Calculated properties

NaSbS2 (space group #14) by HSE06 → theoretical smallest direct band-gap energy Eg,dir 1.94 eV [experimental value: NaSbS2 (alloy, Fm-3m): smallest direct gap 2.0 eV (film, optical absorption)]
CsBaAsP6 (space group #4) by PBEsol → volume 30 Å3/atom
CuMnFeSe3 (space group #21) by r²SCAN → volume 23 Å3/atom
MgMnV4O6 (space group #156) by r2SCAN+U → site magnetic moment (max.) 4.19 μB, Js 0.00 T, energy advantage of parallel spin alignment over the best alternative arrangement -239 meV per magnetic atom
Zr4N5 (space group #87) by r²SCAN → magnetization M 0.0 μB/atom
Na2La2ZnO5 (space group #156) by HSE06 → theoretical bandgap energy 3.5 eV
Ca2Rh3B (space group #166) by r²SCAN → volume 16 Å3/atom
CuAuCl4 (space group #49) by r2SCAN+D4 → magnetization M 0.0 μB/atom
La3Pt4Ge4 (space group Imm2) by r²SCAN → volume 22 Å3/atom
Cu3CoO4 (space group Pmma) by r2SCAN+U → mass density 6.37 g/cc
Li3P7 (space group #160) by r²SCAN → modulus of elasticity in shear 11 GPa, elastic modulus (E) 28 GPa
RbBe2F5 (space group #150) by HSE06 → enthalpy of formation -3.3 eV atom⁻¹